DFT results

Compound, Space group, Case, Method, Remark, Result, measured
CuC2N3, Cmcm, -, HSE06+BSE, -, binding energy of the lowest direct exciton 0.809 eV; energy of the lowest bright exciton 3.316 eV; refractive index at 589 nm with excitons 2.251, -
ZnMgSrBaN, "Pmmm, No. 47", 1/1 superlattice, BLYP+SOC, -, density of states within about 0.4 eV of the Fermi level 0.652 states/eV per atom, -
CoMnSi, "P63/mmc, No. 194", -, DFT-LDA, -, net moment 0.7 μB/atom, -
Cu3Au-type Zn3Ti, -, -, PET-OMat-S (machine-learned potential), -, energy of formation -0.2 eV/atom, -
Li4ReWS6, R32, 2 + 2 superlattice, PET-OMat-S (machine-learned potential), -, bulk modulus 83 GPa, -
AuPd, "P-3m1, No. 164", 3/3 superlattice, DFT-LDA, -, calculated band gap 0.0 eV, -
Ir7Ni2CoFe2, "Cmmm, No. 65", 1/1 superlattice, PBEsol+DMFT, -, calculated band gap 0.0 eV, -
Ta4WRu3, P4/mmm, -, r²SCAN+SOC, -, density of states within about 0.4 eV of the Fermi level 0.832 states/eV per atom, -
Rh5Mn, "Cmmm, No. 65", -, DFT (r2SCAN), -, density of states within about 0.4 eV of the Fermi level 1.092 states/eV per atom; spin polarisation near the Fermi level 28.02 %; largest spin moment on one atom 3.529 μB, -
Ti2Cu3, I4/mmm, -, DFT (r2SCAN), doubtful: it includes the strain energy of another functional's geometry, energy of formation -0.1 eV/atom, formation enthalpy -46.8 kJ/mol (calorimetry)
Ni2IrCoV2Si6, "Pc, No. 7", 2/2 superlattice, r²SCAN+rVV10, -, volume 14 Å³/atom, -
CdZnFr2As2, "P-6m2, No. 187", 2/2 superlattice, PET-MAD-S 1.6 (machine-learned potential), -, energy of formation -0.5 eV/atom, -
Ga3InPNAs2, "Pm, No. 6", 2/2 superlattice, DFT (r2SCAN), -, volume 20 Å³/atom, -
Y6AlMgC2, "P4/mmm, No. 123", 1/1 superlattice, DFT (PBEsol), -, energy of formation -0.3 eV/atom, -
WSnO4, "I41md, No. 109", -, WC, doubtful: it includes the strain energy of another functional's geometry, energy of formation -1.7 eV/atom, WSnO4 (phase not stated): formation enthalpy -1163 kJ/mol (298 K)
V2Ru4ZnSi, P4/mmm, 1 + 1 superlattice, DFT (r2SCAN), -, volume 13 Å³/atom, -